crystal & symmetry & case & experiment & functional & remark & result \\
\hline
Mn3O4 & Fdd2 & uniaxial strain ε = -0.8% along [001] & unstrained Mn3O4 (I41/amd): volume = 11.25 Å³/atom (295 K, diffraction) & PET-OMat-S (machine-learned potential) & - & mean atomic volume 11.9 A^3/atom \\
ZnNiMn2 & P4/mmm & uniaxial strain ε = +1% along [100] & - & PET-OMat-S (machine-learned potential) & - & mean atomic volume 13.1 A^3/atom \\
SnOHCl & Pmm2 & - & - & SevenNet-0 (machine-learned potential) & - & mean atomic volume 17.0 A^3/atom \\
Na2Zn2CSe & P4mm & -1.5% uniaxial strain along [110] & - & HSE06@PBE & - & computed min. direct gap 1.314 eV \\
FeAl3 & Pm-3m & - & - & PBE+SOC & doubtful & single-crystal elastic constant C44 87.96 GPa; Poisson's ratio (Voigt–Reuss–Hill average) 0.274; v_L (polycrystal) 7.296 km s⁻¹; isotropic aggregate V_S 4.069 km s⁻¹; θ_D from elastic constants 564.1 K \\
CsCl-type PdAl & - & uniaxial strain ε = -0.8% along [110] & - & r²SCAN & - & density of states within about 0.2 eV of the Fermi energy 0.296 states/eV per atom \\
InAgBr2 & P-3m1 & +1.5% isotropic strain within the (0001) plane & - & GGA-PBE & - & computed E_gap 1.32 eV \\
Cs2ClI & R-3m & - & - & GGA-PBEsol & without LO-TO splitting & top zone-centre optical mode 105 cm⁻¹ \\
MnNaKO3 & Cmcm & - & - & PBE+U & - & highest spin magnetic moment among all atomic sites 2.970 μB \\
NiPd & Imma & - & - & EAM (force field) & - & isotropic shear modulus μ (Hill approximation) 49.37 GPa; Young's modulus E in the Hill approximation 133.9 GPa; max. Γ phonon freq. (computed cell) 261.4 cm⁻¹; total energy with respect to the R-3m-ordered phase -7.104 meV atom⁻¹; Poisson's ratio (Voigt–Reuss–Hill average) 0.356; v_L (polycrystal) 4.610 km s⁻¹ \\
ordered Ge1.5Si1.5N4 & R-3m & - & - & GGA-PBEsol & - & bulk modulus B_0 267 GPa \\
B19 IrW & Pmma & +1.12% [001]/[010] shear strain & - & DFT-LDA & - & computed E_gap 0.00 eV \\
AuScSe2 & I41/amd & - & - & GGA-PBE & - & density of states within about 0.2 eV of the Fermi energy 0.261 states/eV per atom \\
2H delafossite GaCuO2 & - & +3% isotropic strain within the (0001) plane & - & WC & doubtful & m_h* (harmonic average over directions) 3.076 m₀; mean in-plane normal stress in the tension-positive convention 7.897 GPa \\
SnTaSr2O6 & C2/m & - & - & SevenNet-l3i5 (machine-learned potential) & - & bulk modulus B_0 116 GPa \\
orthorhombic PtSi & Pnma & -1% isotropic strain within the (001) plane & - & GGA-PBE & - & longest Si–neighbour distance in the first coordination sphere 2.862 Å; lattice strain perpendicular to the (001) planes 0.960 % \\
Si6C5Ge & P3m1 & - & - & rVV10 & - & ΔH_f -0.05 eV per atom \\
CdI2-type MgI2 & P-3m1 & +2% biaxial strain in the (0001) plane & - & PBE+D3(BJ) & - & computed E_gap 3.33 eV \\
AlGaS3 & C2/m & - & - & SevenNet-0 (machine-learned potential) & - & bulk modulus B_0 73 GPa \\
ordered W0.5Mo0.5N & P3m1 & +4.5% [1-100]/[11-20] shear strain & - & r²SCAN & - & density of states within about 0.4 eV of the Fermi energy 0.356 states/eV per atom; strain energy E_s 13.35 meV atom⁻¹; shearing stress 9.562 GPa \\
HfZr2TiO8 & P-4m2 & - & - & GW (G0W0@PBE) & - & computed min. direct gap 3.834 eV \\
NbCuO3 & R-3c & at 6 gigapascals & NbCuO3 (C2/m) at ambient pressure: band gap = 2.0 eV (approximate value) & GLLB-SC & - & computed E_gap 1.93 eV \\
CuCo3 & P-3m1 & - & - & MEAM (force field) & - & isotropic shear modulus μ (Hill approximation) 74.43 GPa; Young's modulus E in the Hill approximation 196.9 GPa; single-crystal elastic constant C11 306.0 GPa; single-crystal elastic constant C12 137.4 GPa; single-crystal elastic constant C13 120.8 GPa; single-crystal elastic constant C33 300.9 GPa \\
Mo3Sb2 & R-3m & at 6 GPa & - & r²SCAN & - & change in cell volume -4.037 % \\
NbTaK2O6 & R3m & +4.5% isotropic strain within the (0001) plane & - & GGA-PBE & - & lattice strain perpendicular to the (0001) planes -1.554 % \\
BiMg3PAs2 & P-6m2 & at 1 gigapascals & - & GGA-PBEsol & - & minimum optical phonon frequency ω_min at the Γ point (imaginary modes negative) -33.80 cm⁻¹ \\
ordered WSe1.5S0.5 & - & 2D sheet, under an in-plane biaxial strain of +2% & - & Stillinger-Weber (force field) & - & minimum optical phonon frequency ω_min at the Γ point (imaginary modes negative) 118.7 cm⁻¹ \\
AlIn5Li6 & P3m1 & at 2.5 gigapascals & - & GGA-PBE & - & unit cell dimension a 4.718 Å; c-axis length 11.49 Å; mass per unit volume 4.817 g cm⁻³; mean nearest-neighbour distance 2.827 Å; min. In–1NN distance 2.784 Å; longest In–neighbour distance in the first coordination sphere 3.416 Å \\
Hg3TlO2 & Pmma & - & - & PBE+D3 & doubtful: it includes the strain energy of another functional's geometry & ΔH_f -0.08 eV per atom \\
ordered SnS1.25Se0.75 & P3m1 & - & SnS1.25Se0.75 (alloy, P-3m1): optical gap = 1.71 eV (300 K, piezoreflectance) & HSE03 & - & computed min. direct gap 1.217 eV \\
InAu & P4/mmm & input structure: Cmmm, No. 65 & - & GGA-PBEsol & - & bulk modulus B_0 103 GPa \\
quartz (SiO2) & P3121 & at 5 gigapascals & SiO2 (P3121) at ambient pressure: volume = 12.56 Å³/atom (diffraction) & PET-MAD-S 1.6 (machine-learned potential) & - & mean atomic volume 11.4 A^3/atom \\